First-principles data

We ran HSE03 on Ta2O5 (tantala) (#65) and found that its theoretical band gap Eg is 3.39 eV. As measured, Ta2O5 (phase not stated) has a band gap of 4.2 eV (300 K).
When a (010) slab of orthorhombic palladium disulfide (5.6 Å thick) is calculated with DFT (PBEsol), the theoretical band gap Eg is 0.69 eV. Experimentally, bulk PdS2 (Pbca) has a band gap of 0.7 eV.
We ran DFT-LDA on MoN (molybdenum mononitride) (#194) and found that its average DOS within approximately ±0.4 eV of the Fermi level is 0.395 states/eV per atom.
When a (100) slab of NiCoGeSi (#4) (9.2 Å thick) is calculated with DFT-LDA, the work function Φ is 4.70 eV.